First-principles data

1. PbSnSeTe in P4/mmm, -1.5% biaxial strain in the (001) plane: PBE energy relative to the unstrained cell 5.860 meV/atom, mean in-plane stress, positive in tension -1.956 GPa
2. orthorhombic SnSi2Ge3 in C222, -1% biaxial strain in the (001) plane: PBEsol volume 23.3 Å³/atom
3. monoclinic Hf3ZrSe5Te3 in Pm: PET-MAD-S 1.6+D3(BJ) (machine-learned potential) lowest optical phonon at the zone centre (negative if imaginary) 19.27 cm⁻¹
4. orthorhombic CoNiF4 in Cmmm: LDA+U calculated band gap 0.00 eV
5. tetragonal Ba4BiSb in I4mm, -0.8% biaxial strain in the (001) plane: PBE strain normal to the (001) plane 0.373 %
6. orthorhombic CsO in Immm, at 2 GPa: LDA volume 22.4 Å³/atom; vs experiment: CsO (Immm) at ambient pressure: volume 26.11 Å³/atom (diffraction)
7. o-HfO2 in Pca21: optB88-vdW calculated band gap 4.27 eV; vs experiment: HfO2 (monoclinic, P21/c): band gap 5.7 eV
8. tetragonal Mn4SeTe3 in P4mm: LDA (remark: not the ground state) net moment 0.72 μB/atom
9. GeO, two-dimensional (2D) nanosheet: r²SCAN (remark: doubtful) mean electron mass 0.65 m_e
10. hexagonal Y3CF5 in P-62m, at 4 GPa: GLLB-SC mean electron mass 0.55 m_e
11. sulvanite-type Cu3TaS4 in P-43m: PBEsol mean electron mass 1.24 m_e
12. In2AlSb3 in Imm2: PBEsol density 5.262 g/cm³, mean distance to the nearest neighbour 2.720 Å, lattice constant a 4.529 Å, lattice constant b 13.56 Å, lattice constant c 6.390 Å, mean distance from the In site to its 4 nearest neighbours 2.816 Å
13. trigonal In3NPAs in P3m1: PBE volume 23.7 Å³/atom
14. tetragonal Zn3SeTe2 in I-4m2, +1.2% uniaxial strain along [001]: PBE0@PBE calculated band gap 2.65 eV
15. ZrTiSi2 in Pmn21: WC density of states within about 0.2 eV of the Fermi level 0.306 states/eV per atom
16. orthorhombic Sn4Ge3Si3 in Imm2: PET-OMAD-S (machine-learned potential) lowest optical phonon at the zone centre (negative if imaginary) 38.85 cm⁻¹
17. monoclinic Li6S2HI in C2, +3% biaxial strain in the (001) plane: PBEsol+D3 mean electron mass 0.43 m_e
18. CuPt-ordered InGaP2 in R3m, +1% biaxial strain in the (0001) plane: HSE06@PBE calculated band gap 1.14 eV; vs experiment: unstrained InGaP2 (R3m): band gap 1.8 eV (spontaneously ordered sample, approximate value)
19. diamond (C), +1% biaxial strain in the (110) plane: r²SCAN volume 5.7 Å³/atom; vs experiment: unstrained C (Fd-3m): volume 5.67 Å³/atom (293 K, diffraction)
20. rhombohedral PtBiSb in R3, -1.5% biaxial strain in the (0001) plane, other dimensions held: PBE density of states within about 0.4 eV of the Fermi level 0.301 states/eV per atom, energy relative to the unstrained cell 7.044 meV/atom, mean in-plane stress, positive in tension -3.274 GPa
21. WNbC2 in R-3m: PBE density 11.50 g/cm³, mean distance to the nearest neighbour 2.204 Å, lattice constant a 3.132 Å, lattice constant c 15.34 Å, mean distance from the W site to its 6 nearest neighbours 2.193 Å
22. cubic LiGa3 in Pm-3m: PBEsol density of states within about 0.2 eV of the Fermi level 0.337 states/eV per atom
23. Pb2TiHfO6 in Amm2: revPBE hole mass (harmonic mean over directions) 0.565 m_e
24. trigonal Cs2LiCoF6 in P-3m1: r²SCAN net moment 0.40 μB/atom
25. rhombohedral Al5P2As3 in R3m, +0.5% biaxial strain in the (0001) plane: PBE static permittivity 11.2
26. rutile GeO2, -1.5% uniaxial strain along [001]: PBEsol static permittivity 14.0; vs experiment: unstrained GeO2 (P42/mnm): static permittivity 14.5 (single crystal, in the basal plane, infrared reflectance)
27. Nb2V2CN3 in Cm, -1% uniaxial strain along [001]: PBE lattice constant a 10.13 Å, lattice constant b 3.066 Å, lattice constant c 5.238 Å, density 7.085 g/cm³, mean distance to the nearest neighbour 2.053 Å, shortest distance from Nb to its first shell of neighbours 2.058 Å
28. hexagonal Na8InHg3Pb4 in P-6m2, +1.5% biaxial strain in the (0001) plane: PET-MAD-S 1.6 (machine-learned potential) volume 29.8 Å³/atom
29. monoclinic PtNi3Ge2Si2 in Pm, -0.75% biaxial strain in the (001) plane: PBEsol density of states within about 0.2 eV of the Fermi level 0.319 states/eV per atom
30. CdCr2Se4 spinel: HSE06 calculated band gap 1.19 eV; vs experiment: band gap 1.16 eV (20 K)
31. cubic GeSi7 in P-43m: PBE (remark: without LO-TO splitting) top optical phonon 496 cm-1
32. tetragonal Mn6In2CN in P4/mmm, -1.5% biaxial strain in the (001) plane, other dimensions held: PBEsol density of states within about 0.2 eV of the Fermi level 0.768 states/eV per atom, spin polarisation near the Fermi level -32.15 %, largest spin moment on one atom 1.183 μB, mean in-plane stress, positive in tension -9.230 GPa